Computed values

WMo2N3 [C2/m] by SevenNet-0 (machine-learned potential) => mean atomic volume 10.3 Å³/atom
Sn3P4 [P63/m] by GGA-PBE => mean atomic volume 30.2 Å³/atom
Hg2SSe [P3m1], +1.5% uniaxial deformation along [0001] by Stillinger-Weber (force field) => mean atomic volume 26.7 Å³/atom
MnGa [Pm-3m] by SevenNet-l3i5 (machine-learned potential) (remark: not the ground state) => mean atomic volume 13.0 Å³/atom
Pt3Li [Pm-3m] by GGA-PBEsol => mean atomic volume 14.0 Å³/atom
NaSn3 [Pm-3m], -2.4% uniaxial deformation along [001] by GGA-PBEsol => mean atomic volume 25.4 Å³/atom
B2 TiPt by GGA-PBEsol => mean atomic volume 15.5 Å³/atom; vs observed: volume 16.26 Å³/atom (diffraction)
Cd4As2S [P3m1], -1% biaxial strain in the (0001) plane by GGA-PBEsol => mean atomic volume 28.2 Å³/atom